Calculated properties

hybrid DFT (HSE06) run on ordered In₀.₇₅Ga₀.₂₅Te, two-dimensional crystal, ε_biax = -1.5% in plane finished: ionization energy = 5.9 eV
DFT (PBEsol) run on half-Heusler NiCrSb finished: volume = 16 Å³/atom
rev-vdW-DF2 run on monoclinic Nb₂VRe in P2/m, uniaxially strained by +2% along [010], zero transverse strain finished: calculated band gap = 0.0 eV
hybrid DFT (HSE06) run on trigonal ordered TlGaS₀.₅Se₁.₅ in P3m1 (remark: doubtful: the step to a band edge, which was taken from another method's bands, may not hold here) finished: calculated band gap = 0.3 eV
DFT (PBE) run on zinc-blende AgBr, (001) in-plane biaxial strain of +1.5% (remark: doubtful) finished: mean electronic relative permittivity = 4.406, long-wavelength refractive index (mean over directions) = 2.099; vs observed: unstrained AgBr (Fm-3m): electronic permittivity = 4.6 (from n squared), refractive index = 2.253 (at 589.3 nm)
r2SCAN+rVV10 run on hexagonal FeSe in P6₃/mmc finished: density of states within about 0.2 eV of the Fermi level = 0.898 states/eV per atom, mean Fermi velocity = 3.073 10⁵ m/s, spin polarisation near the Fermi level = -42.65 %, largest spin moment on one atom = 2.675 μB
rigid-ion Morse (force field) run on SrCaZr2O6 in I-42m finished: volume = 14 Å³/atom
MACE-MPA-0 (machine-learned potential) run on rhombohedral CuInSn₂O₆ in R3 (remark: without LO-TO splitting) finished: highest zone-center phonon frequency = 565 cm-1
DFT (PBEsol) run on orthorhombic Ti₂NbN₃ in Pmmm, under +1.5% shear between [001] and [010] finished: density of states within about 0.4 eV of the Fermi level = 0.424 states/eV per atom, energy relative to the unstrained cell = 1.000 meV/atom, shear stress = 2.165 GPa
HSE06@PBE run on PbSiC2 in R3m finished: calculated band gap = 1.2 eV
DFT (r2SCAN) run on Ti in Im-3m finished: density of states within about 0.2 eV of the Fermi level = 2.209 states/eV per atom, mean Fermi velocity = 2.963 10⁵ m/s, energy relative to the hcp structure = 136.3 meV/atom
DFT (r2SCAN) run on SrZnSn2O6 in P4/mmm (remark: doubtful) finished: hole mass (harmonic mean over directions) = 1.221 m_e
DFT (PBEsol) run on monoclinic Co₂PdNiGe₄ in Pm finished: volume = 14 Å³/atom
DFT (PBEsol) run on hexagonal InFeO₃ in P6₃/mmc finished: lattice constant a = 3.306 Å, lattice constant c = 11.81 Å, density = 6.495 g/cm³, mean distance to the nearest neighbour = 1.960 Å, shortest distance from O to its first shell of neighbours = 1.904 Å, longest distance from O to its first shell of neighbours = 1.909 Å; vs observed: a = 3.326, c = 12.191 Å (298 K, synchrotron X-ray powder diffraction)
rSCAN run on tetragonal Fe₅Pd₂PtNi₂ in P4mm (remark: doubtful: it includes the strain energy of another functional's geometry) finished: formation energy = -0.1 eV/atom
PW91 run on rhombohedral TlVC₂ in R3m (remark: doubtful: it includes the strain energy of another functional's geometry) finished: formation energy = 0.9 eV/atom
PET-OMat-S+D3(BJ) (machine-learned potential) run on rhombohedral ordered InP₀.₁₂₅As₀.₈₇₅ in R3, uniaxial strain ε = -0.75% along [11̄00] finished: volume = 25 Å³/atom
DFT (PBE) run on cubic RhPtCuAl in F4̄3m, P = 9 GPa finished: volume = 14 Å³/atom
rev-vdW-DF2 run on trigonal ordered SnSe₀.₅Te₁.₅ in P3m1 finished: density of states within about 0.2 eV of the Fermi level = 0.599 states/eV per atom
DFT (PBEsol) run on Cu6TaVSe8 in P-4m2, +2% biaxial strain in the (001) plane finished: strain normal to the (001) plane = -0.817 %
rVV10 run on monoclinic HfPtS₄ in P2/m finished: mean electron effective mass = 0.43 m_e
MS2 run on SrHfO3 in Pnma (remark: doubtful: it includes the strain energy of another functional's geometry) finished: energy relative to the P4/mbm structure = -10.92 meV/atom
MACE-MPA-0+D3(BJ) (machine-learned potential) run on triclinic ordered Si₀.₅Ge₁.₅N₂O in P1 finished: bulk modulus = 90 GPa
PBE+D3 run on GaSe, sheet finished: calculated band gap = 1.9 eV
DFT (PBEsol) run on ordered Sn₀.₅Ge₀.₅Sb₂Se₄, two-dimensional crystal finished: electron affinity = 4.9 eV
SevenNet-l3i5 (machine-learned potential) run on triclinic ordered Zr₀.₅Hf₀.₂₅Ti₀.₂₅O₂ in P1, (100) in-plane biaxial strain of +1% finished: energy relative to the unstrained cell = 2.329 meV/atom, mean in-plane stress, positive in tension = 3.099 GPa
DFT (PBE) run on rhombohedral CdB₂ZrO₆ in R3̄ finished: calculated smallest direct gap = 4.310 eV
DFT (PBEsol) run on TaNb2P3 in I4/mmm, at 8 GPa finished: volume = 15 Å³/atom
DFT (PBEsol) run on rhombohedral Ti₄C₃ in R3m, uniaxial strain ε = -2% along [0001] finished: volume = 11 Å³/atom
DFT (PBEsol) run on Ru3Si2 in P-6m2 finished: calculated band gap = 0.0 eV
DFT (PBEsol) run on monoclinic Si₄C₃Ge in Cm, uniaxial strain ε = -1.5% along [100] finished: longest distance from Si to its first shell of neighbours = 2.102 Å, mean transverse strain = 0.375 %
DFT (PBE) run on tetragonal Mn₆RuPtN₂ in P4/mmm, (110) in-plane biaxial strain of +1% (remark: doubtful) finished: volume = 12 Å³/atom